Computed values

Rb6Ag3Cr3Se2Cl16 (#1), close pair by DFT (r2SCAN) => largest local spin magnetic moment μ_spin 2.904 μ_B
potassium iron oxide KFeO2 (#122) by optB86b-vdW => largest local spin magnetic moment μ_spin 3.436 μ_B; vs experimental value: KFeO2 (Pbca): ordered moment = 3.91 μB (for Fe, neutron powder diffraction)
FeZn2 intermetallic (#141), (001) facet, 5.4 Å film by DFT (r2SCAN) => largest local spin magnetic moment μ_spin 2.929 μ_B
chromium titanium niobium nitride CrTi2NbN4 (#160) by HISS => largest local spin magnetic moment μ_spin 2.572 μ_B